Calculated properties

(11-20)-oriented TaSiC2 surface in No. 156, film thickness 9.7 Å by DFT-PBEsol → density of states within about 0.2 eV of the Fermi level 0.311 states/eV per atom
Na4Br3Cl in Pm-3m by DFT-PBE → volume 26.4 Å³ per atom
(010)-oriented Mg2STe surface in No. 8, film thickness 6.5 Å by PW91 (remark: doubtful: it includes the strain energy of another functional's geometry) → surface energy 0.41 J/m²
LuGaB4 in Cmmm by DFT-PBEsol (remark: doubtful) → density of states within about 0.4 eV of the Fermi level 0.127 states/eV per atom
InGa3N4 in No. 156, V_N^0 (site 1 of 4), supercell of 32 atoms by HSE03 → calculated widest gap near the Fermi level 1.875 eV, calculated gap between filled and empty levels 0.000 eV, net spin moment of the cell 1 μB, largest spin moment on one atom 0.103 μB [lab value: InGa3N4 (alloy, P63mc): band gap 2.55 eV (film, 105 nm, 295 K, optical transmission)]
zinc-blende CdTe in F-43m, (110) surface, 9.2 Å film by revPBE (remark: doubtful: it includes the strain energy of another functional's geometry) → surface energy 0.11 J/m²
MnRuO3 in R3c by DFT (r2SCAN) (remark: doubtful) → formation energy -1.50 eV per atom
η2-AlCu in C2/m, neutral Al-on-Cu antisite (site 1 of 3), 30-atom cell, Al-rich by DFT-PBE → formation energy 0.52 eV
(001)-oriented YGe3 surface in No. 63, film thickness 9.7 Å by r²SCAN+SOC → work function 4.09 eV
(100)-oriented MnP-type palladium monosilicide surface, film thickness 5.6 Å by DFT-PBE → mean distance to the nearest neighbour 2.423 Å, distance between the film's outermost nuclei 4.508 Å, shortest distance between two atoms 2.420 Å
Nb2S3Se in No. 156, S_Se^0 (site 1 of 2), supercell of 36 atoms by GFN1-xTB (tight binding) → density of states within about 0.4 eV of the Fermi level 0.972 states/eV per atom
ZrN in P63/mmc, neutral Zr vacancy, 36-atom cell by DFT (r2SCAN) → density of states within about 0.4 eV of the Fermi level 0.266 states/eV per atom
Y3Sb2As in No. 71 by DFT-PBE → volume 28.1 Å³ per atom
TiSn2Se6 in R-3, sheet, 2 layers by PBE+D3(BJ) → cleavage energy 0.41 J/m²
(001)-oriented NaCl-type lutetium monobismuthide surface, film thickness 15.3 Å by DFT-PBEsol → mean distance to the nearest neighbour 3.025 Å, distance between the film's outermost nuclei 12.61 Å, shortest distance between two atoms 2.965 Å
SnGeSe2 in No. 26, V_Se^0 (next to 1 Ge and 2 Sn), 32-atom cell, chemical potentials of the pure elements by PET-OMat-S (machine-learned potential) (remark: doubtful: it includes the strain energy of another functional's geometry) → formation energy 2.07 eV
(100)-oriented MoSiO4 surface in No. 65, film thickness 12.7 Å by DFT-PBE → surface energy 0.98 J/m²
(11-20)-oriented GaAl2As3 surface in No. 156, film thickness 6.0 Å by DFT (LDA) → calculated smallest direct gap 0.439 eV
(100)-oriented CoNi2Si6 surface in No. 139, film thickness 3.8 Å by DFT-PBEsol → work function 4.71 eV
CrAsBr in No. 160, Si_As (site 2 of 2), 6.25% Si substitution by MS2 → net spin moment of the cell 33 μB, largest spin moment on one atom 2.641 μB
HfO2 (hafnium(IV) oxide), (100)-oriented slab, ~9 Å thick, outermost Hf replaced by Sn by DFT (r2SCAN) → electron affinity 4.62 eV
Ba2SrSi6 in C2/m, (010) surface, 6.0 Å film by r²SCAN+D4+SOC → work function 3.45 eV
(100)-oriented W2Mo3 surface in No. 12, film thickness 19.4 Å by WC (remark: doubtful: it includes the strain energy of another functional's geometry) → surface energy 3.29 J/m²
Na2CuInP2 in P-4m2, (001) surface, 14.2 Å film by DFT (LDA) → calculated band gap 0.00 eV
TaSi4C5 in No. 160, N_C (site 3 of 5), site fraction 1/20 by DFT (r2SCAN) (remark: doubtful: the average over energy may be far from the value at the Fermi level itself, and can even change the other way) → density of states within about 0.4 eV of the Fermi level 0.205 states/eV per atom
NbSe2 (niobium(IV) selenide) in No. 194, free-standing 2D crystal, 4L by DFT (LDA) → work function 5.88 eV [lab value: NbSe2 (P63/mmc): work function 5.9 eV]
Zr2Sc2InGa in No. 187 by DFT (LDA) → formation energy -0.35 eV per atom
CaCdZn2O4 in No. 38 by BLYP+D3 → volume 15.4 Å³ per atom
BiSb3SeTe5 in P1, I substituting for Te (next to 1 Bi and 5 Sb), 1 in 15 by DFT (LDA) → calculated gap between filled and empty levels 0.000 eV
(110)-oriented Ga2Cu surface in No. 225, film thickness 8.1 Å by DFT-PBEsol → mean distance to the nearest neighbour 2.509 Å, distance between the film's outermost nuclei 6.253 Å, shortest distance between two atoms 2.492 Å
YGaO3 in No. 161 by DFT-PBEsol (remark: doubtful: it includes the strain energy of another functional's geometry) → formation energy -2.91 eV per atom
wurtzite GaN in P63mc, (10-10) surface, 8.3 Å film by DFT-PBEsol → electron affinity 4.10 eV [lab value: electron affinity 4.06 eV ((10-10) face, scanning tunnelling spectroscopy in vacuum)]